formula; space group; case; method; remark; result; experimental value
AlAsGa2P4; P-4m2; -; MACE-MPA-0 (machine-learned potential); without LO-TO splitting; highest optical phonon frequency at Γ 408 cm^-1; -
vacancy-ordered double perovskite Cl6Rb2W; -; -; PET-MAD-S 1.6 (machine-learned potential); -; "longitudinal wave velocity of the polycrystalline aggregate 2.397 km/s; vt (polycrystal) 1.212 km/s; ΘD (elastic) 134.9 K"; -
CaSc2Sn2; P4mm; at 4 GPa; PBEsol; -; cell volume per atom 30.4 Å³ per atom; -
GaInO6Sc2; R3; -; PBE; -; "lattice parameter a 5.333 Å; lattice parameter c 14.32 Å; density 5.232 g cm⁻³; mean distance to the closest neighbouring atom 2.038 Å; shortest Ga–neighbor distance in the first coordination shell 1.982 Å; maximum distance from Ga to its first-shell neighbors 2.123 Å"; -
HfNbO4; R-3m; -; r2SCAN; -; N(E) within ~0.2 eV of EF 0.991 states/eV per atom; -
w-BN; P63mc; -; PBE+D3(BJ); -; cell volume per atom 5.9 Å³ per atom; BN (F-43m): volume = 5.91 Å³/atom (diffraction)
β-GaS; P63/mmc; -; vdW-DF-C09; -; cell volume per atom 21.6 Å³ per atom; volume = 21.57 Å³/atom (diffraction)
Ag2PdSn; Pm; uniaxial strain ∥ [001]: -1%; PBE; -; "N(E) within ~0.2 eV of EF 0.386 states/eV per atom; E_strained − E_unstrained 0.487 meV atom⁻¹; uniaxial stress (tension positive) -0.806 GPa"; -
CoNiSn2; Pmma; -; SevenNet-0 (machine-learned potential); without LO-TO splitting; highest optical phonon frequency at Γ 214 cm^-1; -
La2NiSb4Zn; P-4m2; -; PW91; -; N(E) within ~0.2 eV of EF 0.324 states/eV per atom; -
WMo2CrN4; P3m1; -0.5% biaxial strain in the (0001) plane; PBE; doubtful; calculated E_gap 0.00 eV; -
Sc2In2Al3N7; Cm; -; PW91; doubtful: it includes the strain energy of another functional's geometry; E_form -1.06 eV atom⁻¹; -
Fe2Co3PtNi2; Pmmm; -2% biaxial strain in the (001) plane; EAM (force field); -; "E_strained − E_unstrained 3.907 meV atom⁻¹; average of the two in-plane principal stresses (tension taken as positive) -2.990 GPa"; -
GaAlB2N4; Cm; -; r2SCAN; -; "shortest Ga–neighbor distance in the first coordination shell 1.853 Å; maximum distance from Ga to its first-shell neighbors 1.934 Å"; -
Cs3NbO8; I-42m; -; PBE; -; "arithmetic mean of the Voigt and Reuss shear moduli 9.89 GPa; polycrystalline Young's modulus (Hill) 26.13 GPa; c11 53.43 GPa; c12 17.07 GPa; c13 14.14 GPa"; -
chalcopyrite As2SnZn; -; -; SevenNet-l3i5 (machine-learned potential); -; incompressibility 50 GPa; -
Ge2S5SbSc; P3m1; -; LDA; -; incompressibility 57 GPa; -
K2Mn2Nb4O13; C2/m; -; PBE+U; -; "lattice parameter a 16.85 Å; length of lattice vector b 3.931 Å; lattice parameter c 9.715 Å; conventional-cell β 100.4 degrees"; -
BCCuNi; Amm2; -; r2SCAN; doubtful: it includes the strain energy of another functional's geometry; E_form 0.34 eV atom⁻¹; -
Cs3LuI3Br3; R3m; at 1 GPa; PBEsol; -; "lattice parameter a 8.892 Å; lattice parameter c 19.79 Å; density 4.389 g cm⁻³; mean distance to the closest neighbouring atom 3.036 Å; d_avg (I site to first-shell neighbours) 2.921 Å"; -
O4Sn3Zn; Pmm2; -; MACE-MPA-0+D3(BJ) (machine-learned potential); -; cell volume per atom 18.0 Å³ per atom; -
monoclinic CsH2O4P; P21/m; uniaxial strain ∥ [001]: -1.5%; r2SCAN; -; calculated Eg^dir 6.122 eV; -
GeSiN2O; Cm; -; r2SCAN; -; calculated E_gap 3.77 eV; -
PdCu7In4; P-3m1; -1% uniaxial strain along [11-20]; PBEsol; -; cell volume per atom 14.8 Å³ per atom; -